PBE gives orthorhombic InGa$_{3}$N$_{4}$ in Amm2, No. 38 ((010)-plane biaxial strain: -0.5%) an a of 3.285 angstrom, a lattice parameter b of 6.641 angstrom, a c of 9.334 angstrom, a D$_{calc}$ of 6.198 g/cm³, a nearest-neighbor distance averaged over all atoms of 1.987 angstrom and a min. N–1NN distance of 1.938 angstrom.
PBE predicts that cubic Ba2BiTaO6 in Fm-3m has a volume of 16.4 A^3/atom.
PBE predicts that InGaAl2N4 in Pm (+2.25% (010) biaxial strain) has a hole eff. mass (directional harmonic avg.) of 0.488 m_0.
PW91 gives orthorhombic HfZrNb$_{2}$N$_{4}$ in Pmm2, No. 25 (remark: doubtful: it includes the strain energy of another functional's geometry) a formation energy of -1.43 eV per atom.
optB88-vdW gives rhombohedral TiSiC$_{2}$ in R3m, No. 160 ((0001)-plane biaxial strain: +1%) a CBM effective mass of 0.78 m_0.
PBE+U gives orthorhombic EuCu$_{4}$Ga$_{8}$ in Fmmm, No. 69 a volume of 16.4 A^3/atom.
PET-OMat-S (machine-learned potential) predicts that CrB-type YGe has a lowest optical phonon frequency at Γ (imaginary shown as negative) of 99.30 cm^-1.
PBEsol predicts that Ga2NP in P3m1 has a lowest optical phonon frequency at Γ (imaginary shown as negative) of 89.16 cm^-1.
LDA (VWN) predicts that orthorhombic SnGeSeTe in Pmn2$_{1}$, No. 31 has a calculated direct band gap of 0.466 eV.
LDA predicts that monoclinic Sn$_{4}$Ge$_{3}$Si$_{5}$ in Cm, No. 8 ((010)-plane biaxial strain: -1%) has a density of states within about 0.4 eV of the Fermi energy of 0.064 states/eV per atom, an elastic strain energy of 2.385 meV/atom and a mean biaxial stress (tension positive) of -1.340 GPa.
LDA predicts that trigonal Ga$_{4}$TeSe$_{2}$S in P3m1, No. 156 has a calculated direct band gap of 0.509 eV.
PBE predicts that orthorhombic yttrium monoaluminate in Imma, No. 74 (uniaxial [001] strain of +1.5%) has a volume of 10.5 A^3/atom. Measurements on unstrained YAlO3 (P63/mmc) find a volume of 12.34 Å³/atom (diffraction).
PBEsol predicts that Ag2PbPAs in P4mm has a D$_{calc}$ of 7.485 g/cm³, a nearest-neighbor distance averaged over all atoms of 2.692 angstrom, an a of 3.941 angstrom, a c of 7.554 angstrom and a mean bond length between the Ag site and its 8 nearest neighbours of 2.714 angstrom.
PET-OMat-S (machine-learned potential) gives orthorhombic AgCu$_{2}$Al$_{3}$ in Fmm2, No. 42 ((001)-plane biaxial strain: +0.8%) an elastic strain energy of 0.809 meV/atom and a mean biaxial stress (tension positive) of 1.046 GPa.
PBEsol predicts that tetragonal ScGe$_{2}$NbO$_{8}$ in I$\bar{4}$, No. 82 (uniaxial [001] strain of +1%) (remark: doubtful) has a CBM effective mass of 2.00 m_0.
PBE predicts that tetragonal Ba$_{3}$Nb$_{2}$SnO$_{9}$ in P4/mmm, No. 123 (remark: doubtful: it includes the strain energy of another functional's geometry) has a formation energy of -2.54 eV per atom.